GFN1-xTB (tight binding) run on BN [P63/mmc], -1% biaxial strain in the (0001) plane finished: V/N = 9.0 Å3/atom; vs observed: unstrained BN (P63/mmc): volume = 9.04 Å³/atom (diffraction)
PET-OMAD-S (machine-learned potential) run on Ga4Al2N5P [P3m1], +2.4% biaxial strain in the (0001) plane, other dimensions held finished: strain-induced change in total energy = 15.61 meV/atom, avg. in-plane stress (+ = tension) = 8.045 GPa
HSE06@PBE run on Hf2BiKO6 [Amm2, orthorhombic], +3% biaxial strain in the (001) plane finished: calculated lowest direct bandgap = 5.044 eV
WC run on Ag2CO3 [P21/m], -2.4% uniaxial strain along [010] finished: conduction-band effective mass = 0.81 m₀
SevenNet-l3i5 (machine-learned potential) run on Zn2WGeO6 [R3] finished: G_H = 31.18 GPa, Hill Young's modulus E_H = 84.44 GPa, single-crystal elastic constant C11 = 152.9 GPa, single-crystal elastic constant C12 = 73.90 GPa, single-crystal elastic constant C13 = 70.80 GPa, single-crystal elastic constant C33 = 132.8 GPa
LDA run on B11 ZrAg [P4/nmm] finished: density of states within about 0.2 eV of the Fermi energy = 0.576 states/eV per atom, mean Fermi velocity ⟨v_F⟩ = 4.858 10⁵ m/s
PET-OMAD-S+D3(BJ) (machine-learned potential) run on wurtzite CuCl [P63mc], +1.6% uniaxial strain along [1-100] (remark: without LO-TO splitting) finished: maximum zone-center phonon frequency (no LO-TO splitting) = 292 1/cm; vs observed: unstrained CuCl (F-43m): highest zone-centre phonon = 166 cm⁻¹ (4.2 K, inelastic neutron scattering)
r²SCAN+rVV10 run on CuLuF2Cl2 [P4mm, tetragonal] finished: formation enthalpy = -2.54 eV atom⁻¹
PBE+U run on SnTi2BaO6 [Fm-3m, cubic] (remark: doubtful) finished: conduction-band effective mass = 0.72 m₀
LDA run on Ta2LiRbO6 [Fm-3m, cubic] finished: calculated E_g = 2.11 eV
MACE-MPA-0 (machine-learned potential) run on ordered RuGe0.5Si0.5 [Pmn2_1, orthorhombic], -1% biaxial strain in the (001) plane finished: V/N = 14.2 Å3/atom
GFN1-xTB (tight binding) run on InGa5N6 [P31m], -2% biaxial strain in the (10-10) plane finished: V/N = 13.2 Å3/atom
r2SCAN run on CrAgCs2Cl6 [P-3m1, trigonal] (remark: doubtful) finished: conduction-band effective mass = 2.52 m₀
r²SCAN+rVV10 run on SnFe2BaO6 [R3, rhombohedral] (remark: doubtful: it includes the strain energy of another functional's geometry) finished: formation enthalpy = -2.04 eV atom⁻¹
PBE run on ZrHfSi2O8 [I-4m2, tetragonal], +1.6% biaxial strain in the (001) plane, other dimensions held finished: average nearest-neighbor distance ⟨d_NN⟩ = 1.739 Å, shortest bond length from Zr to its first coordination sphere = 2.192 Å, largest Zr–ligand distance in the first coordination shell = 2.283 Å
WC run on TiSSe, freestanding sheet (remark: doubtful) finished: electron affinity = 5.84 eV
PBEsol+D3(BJ)+U run on LaMg2 [P63/mmc], on the lattice of CaMg2 finished: density of states within about 0.4 eV of the Fermi energy = 1.102 states/eV per atom
MACE-MPA-0 (machine-learned potential) run on SnTiPb2O6 [I4mm, tetragonal], -0.5% biaxial strain in the (001) plane finished: V/N = 13.5 Å3/atom
WC run on CuPt-ordered InGaSb2 [R3m] (remark: doubtful) finished: θ_D from the mean sound velocity = 214.5 K
revPBE run on CrPdO2 [C2/m, monoclinic], +3% uniaxial strain along [010], other dimensions held finished: density of states within about 0.4 eV of the Fermi energy = 0.262 states/eV per atom, maximum spin magnetic moment on a single atom = 2.598 μB; vs observed: unstrained CrPdO2 (delafossite, R-3m): ordered moment = 2.2 μB (single crystal, for Cr, 2 K, single-crystal neutron diffraction)
HSEsol run on ReVTe4 [P-6m2, hexagonal], at 0.5 GPa finished: net magnetization = 0.33 Bohr magnetons per atom
PBEsol run on ordered Zr0.6Hf0.4O2 [C2/m, monoclinic], on the lattice of Zr3Ti2O10 finished: average nearest-neighbor distance ⟨d_NN⟩ = 2.129 Å, average Hf-site bond length (7 nearest neighbors) = 2.145 Å
PET-MAD-S 1.6 (machine-learned potential) run on MoReO6 [P6/mmm, hexagonal], +3% biaxial strain in the (10-10) plane finished: strain-induced change in total energy = 33.71 meV/atom, avg. in-plane stress (+ = tension) = 11.75 GPa
LDA run on GaCuBr4 [C2/m, monoclinic] finished: calculated E_g = 0.26 eV
r2SCAN run on PtTiSiGe [Pmn2_1, orthorhombic] finished: V/N = 15.9 Å3/atom
PBEsol run on LiIrAu [Imma], -2.4% uniaxial strain along [100] finished: largest Ir–ligand distance in the first coordination shell = 2.674 Å, mean ε_trans = 0.743 %
PBEsol run on ordered Ti0.75Zr0.25O2 [P-4m2, tetragonal] (remark: doubtful) finished: conduction-band effective mass = 0.79 m₀
PET-OMat-S (machine-learned potential) run on HfSiO4 [F-43m, cubic] finished: lowest zone-centre optic mode frequency (negative when imaginary) = 41.89 1/cm
r2SCAN run on ZrTiSrBaO6 [Pmmm, orthorhombic] (remark: doubtful) finished: hole effective mass m_h* harmonically averaged over directions = 1.353 m₀
PBEsol run on PtSi [Pmmn, orthorhombic] finished: density of states within about 0.2 eV of the Fermi energy = 0.126 states/eV per atom
PBEsol run on GaSn11 [Cm] finished: lattice parameter a = 18.19 Å, unit cell dimension b = 5.605 Å, unit-cell edge length c = 6.238 Å, ρ = 7.287 g/cm³, average nearest-neighbor distance ⟨d_NN⟩ = 2.977 Å, cell angle beta (conventional cell) = 99.65 degrees
PBEsol run on B2 AlPd [Pm-3m] finished: V/N = 14.1 Å3/atom